Calculated properties

* CuTiO2 (space group R-3m, #166): CHGNet 0.3.0 (machine-learned potential) incompressibility 148 GPa
* BiRuFe2O6 (space group R3, #146): SevenNet-l3i5 (machine-learned potential) incompressibility 137 GPa
* Ga2CS (space group R3m, #160): SevenNet-l3i5+D3(BJ) (machine-learned potential) incompressibility 107 GPa
* Ga3AlPBi3 (space group Cm): PET-MAD-S 1.6 (machine-learned potential) incompressibility 47 GPa
* silica (space group P42/mnm, #136), on the lattice of GeO2: SevenNet-0 (machine-learned potential) incompressibility 87 GPa [lab value: unstrained SiO2 (amorphous): bulk modulus = 36.9 GPa]
* bcc iron (space group Im-3m, #229): rev-vdW-DF2 incompressibility 208 GPa [lab value: bulk modulus = 167 GPa (298 K)]
* ZrPN3 (space group Amm2, #38): r²SCAN incompressibility 174 GPa
* niobium phosphide (space group I41md, #109): PBEsol incompressibility 203 GPa [lab value: bulk modulus = 207 GPa (synchrotron XRD in a diamond anvil cell)]
* Y2InN3 (space group P-3m1, #164): MACE-MPA-0 (machine-learned potential) incompressibility 154 GPa
* TiNbAl4 (space group Amm2, #38): PET-OMAD-S (machine-learned potential) incompressibility 109 GPa
* SnSi9 (space group Imm2, #44): GFN1-xTB (tight binding) incompressibility 83 GPa
* MgAg2Al (space group Fm-3m): PET-OMat-S (machine-learned potential) incompressibility 78 GPa